Formula, Space group, System, Theory, Volume per atom [Å3/atom], experiment
AsS2, P21, -, PET-OMat-S+D3(BJ) (machine-learned potential), 21.2, -
monoclinic Cd₃ZnAs₄O₁₄, C2, -, DFT (r2SCAN), 13.2, -
2H-CuYO₂, -, -0.8% [0001] uniaxial strain, MS-B86bl, 15.6, -
cubic AlN (aluminum nitride), F4̄3m, (001) in-plane biaxial strain of +1.5%, DFT (PBEsol), 10.6, unstrained AlN (P63mc): volume = 10.43 Å³/atom (diffraction)
orthorhombic Al₂InN₃, Imm2, (010) in-plane biaxial strain of -0.5%, GAM, 12.2, -
hexagonal Zn₂BeOTe₂, P6₃mc, -, DFT (PBEsol), 20.4, -
hexagonal MoN (molybdenum mononitride), P6₃/mmc, +1% [0001] uniaxial strain, HSE12s, 9.7, unstrained MoN (P63mc): volume = 10.01 Å³/atom (diffraction)
monoclinic GaV₃O₈, Cm, -3.6% [010] uniaxial strain, r2SCAN+D3(BJ), 11.1, -
orthorhombic CdHg₄Se₄Te, Imm2, -, r2SCAN+rVV10, 30.0, -
Pb4Be2S3Se3, C2/m, -, MACE-MPA-0 (machine-learned potential), 27.6, -
tetragonal BiCuOTe, P4/nmm, +1.5% [100] uniaxial strain, DFT (PBEsol), 19.1, -
Ga3N2As, P3m1, -1% biaxial strain in the (10-10) plane, r2SCAN+rVV10+SOC, 14.3, -
monoclinic Ga₄Co₆VMn, C2/m, -, DFT (PBEsol), 11.4, -
orthorhombic SnGe₅, Imm2, (010) in-plane biaxial strain of +4.5%, GFN1-xTB (tight binding), 26.9, -
monoclinic Bi₂PtPdSr₂, Pc, -, r2SCAN+D3(BJ)-ATM, 28.3, -
orthorhombic Cd₃Mg₂Se₂Te₃, Imm2, at 2 gigapascals, PBEsol+D3(BJ), 29.4, -
CV2, P-3m1, +2.4% uniaxial strain along [11-20], GFN1-xTB (tight binding), 10.9, unstrained CV2 (Pbcn): volume = 10.99 Å³/atom (diffraction)
TiW2C2, Immm, -, DFT (r2SCAN), 11.7, -
orthorhombic LaCaSi₂, Amm2, -, DFT (PBEsol), 23.8, -
monoclinic Au₃K₂CsBr₆, C2/m, -, DFT (r2SCAN), 48.2, -
tetragonal Pd₂RuFeTi₈, I4/mmm, -, DFT (PBEsol), 14.9, -
cubic MoWTiTa, F4̄3m, -, DFT (PBEsol), 15.9, -
Ti2WRh, P4/mmm, -, BLYP, 16.1, -
trigonal ThNa₂Sb₂, P3̄m1, -, hybrid DFT (HSE06), 31.5, -
MgZn3Te4, Amm2, -, DFT (r2SCAN), 29.9, -
BaZn3In, I4mm, -, PET-MAD-S 1.6 (machine-learned potential), 23.7, -
SnZrBr6, R-3, -, PET-OMAD-S (machine-learned potential), 31.5, -
Ag2SiTeO6, R3, -, DFT (PBEsol), 12.2, -
tetragonal NbTa₂Si₂, P4/mbm, -, DFT (LDA), 15.2, -
AlB2-type niobium diboride, -, -, BLYP, 9.6, -
tetragonal Na₂RbSbO₄, I4̄2m, (001) in-plane biaxial strain of +1%, DFT (PBEsol), 17.2, -
tetragonal Ga₂Te₂Se, I4₁md, -, LC-ωPBE, 33.4, -